Calculated properties

- Ga3InP3Sb (Pmm2): LDA density 4.935 g/cm³, mean distance to the nearest neighbour 2.411 Å, lattice constant a 3.975 Å, lattice constant b 4.004 Å, lattice constant c 11.39 Å, mean distance from the In site to its 4 nearest neighbours 2.607 Å
- In3GaP4 (I422): GGA-PBEsol density 5.777 g/cm³, mean distance to the nearest neighbour 2.705 Å, lattice constant a 6.745 Å, lattice constant c 6.800 Å, mean distance from the P site to its 2 nearest neighbours 2.622 Å
- GdBa (Pm3̄m, No. 221), -1% biaxial strain in the (001) plane: LDA density 6.281 g/cm³, mean distance to the nearest neighbour 3.700 Å, shortest distance from Gd to its first shell of neighbours 3.700 Å, longest distance from Gd to its first shell of neighbours 3.700 Å, strain normal to the (001) plane 2.866 %
- L12 Ni₃Fe (Pm3̄m, No. 221), +1% uniaxial strain along [001]: GGA-PBEsol density 9.053 g/cm³, mean distance to the nearest neighbour 2.457 Å, shortest distance from Fe to its first shell of neighbours 2.457 Å, longest distance from Fe to its first shell of neighbours 2.474 Å, mean transverse strain -0.347 %
- ordered TiS₀.₅Se₁.₅ (P3m1, No. 156): PBE+D3(BJ) density 5.071 g/cm³, mean distance to the nearest neighbour 2.495 Å, lattice constant a 3.447 Å, lattice constant c 11.61 Å, mean distance from the Ti site to its 6 nearest neighbours 2.508 Å
- LuScO₃ (R32, No. 155): GGA-PBE density 6.854 g/cm³, mean distance to the nearest neighbour 2.144 Å, lattice constant a 5.537 Å, lattice constant c 14.67 Å, mean distance from the Sc site to its 6 nearest neighbours 2.163 Å
- Hf₅CN₄ (I4/m, No. 87): GGA-PBE density 13.41 g/cm³, mean distance to the nearest neighbour 2.266 Å, lattice constant a 7.220 Å, lattice constant c 4.564 Å, mean distance from the Hf site to its 6 nearest neighbours 2.283 Å
- rhombohedral AlBiO₃: GGA-PBE density 8.255 g/cm³, mean distance to the nearest neighbour 1.984 Å, lattice constant a 5.421 Å, lattice constant c 13.46 Å, mean distance from the Al site to its 6 nearest neighbours 1.947 Å; vs experiment: density 8.201 g/cm³ (perovskite, from unit-cell volume), a = 5.375, c = 13.391 Å (powder)
- TiSiO₄ (titanium orthosilicate) (F4̄3m, No. 216), -0.75% biaxial strain in the (001) plane: GGA-PBE density 1.857 g/cm³, mean distance to the nearest neighbour 1.660 Å, shortest distance from Ti to its first shell of neighbours 1.808 Å, longest distance from Ti to its first shell of neighbours 1.808 Å, strain normal to the (001) plane 1.114 %
- Ni₂PtPd (R3̄m, No. 166): GGA-PBEsol density 13.52 g/cm³, mean distance to the nearest neighbour 2.591 Å, lattice constant a 2.668 Å, lattice constant c 25.05 Å, mean distance from the Pd site to its 12 nearest neighbours 2.627 Å
- AlB₂P₃ (P3̄m1, No. 164): PBE+D3(BJ) density 2.614 g/cm³, mean distance to the nearest neighbour 2.012 Å, lattice constant a 3.230 Å, lattice constant c 19.90 Å, mean distance from the P site to its 3 nearest neighbours 2.038 Å
- CoPtFe₂ (Pmmm, No. 47): GGA-PBEsol density 12.46 g/cm³, mean distance to the nearest neighbour 2.500 Å, lattice constant a 2.642 Å, lattice constant b 3.515 Å, lattice constant c 5.249 Å, mean distance from the Co site to its 12 nearest neighbours 2.554 Å